With PET-OMat-S (machine-learned potential), we obtain for rhombohedral MoRu4Co (R3) a C44 of 131.4 GPa, a Poisson's ratio (Voigt–Reuss–Hill average) of 0.282, an isotropic aggregate VP of 6.351 km s⁻¹, an aggregate shear-wave velocity VS of 3.498 km s⁻¹ and an elastic Debye temperature θD of 487.1 K.

With PBEsol, we obtain for NaLuPoTe (R3m) (1 + 1 superlattice) a K0 of 31 GPa.

With PET-OMat-S (machine-learned potential), we obtain for rhombohedral Mg2Zn5STe6 (R3m) a min. optical phonon freq. at Γ (imag. as negative) of 20.33 1/cm.

With vdW-DF3-opt1, we obtain for monoclinic ZnHgSe2 (Cm) a calculated band-gap energy of 0.00 eV.

Calculations on wurtzite cadmium telluride (P63mc) with PET-OMat-S (machine-learned potential) (remark: without LO-TO splitting) yield a highest optical phonon frequency at Γ of 134 1/cm. As measured, CdTe (F-43m) has a highest zone-centre phonon of 141 cm⁻¹ (Raman scattering).

Calculations on BaSrZrPdO6 (F-43m) with LC-ωPBE yield an elastic Debye temperature θD of 576.1 K.

With PBEsol, we obtain for tetragonal LaSi2NbO8 (I-4) a V/N of 10.6 Å^3/atom.

Calculations on Mg2CdZnSeS3 (Cm) with PET-OMAD-S (machine-learned potential) yield a ΔHf of -1.03 eV per atom.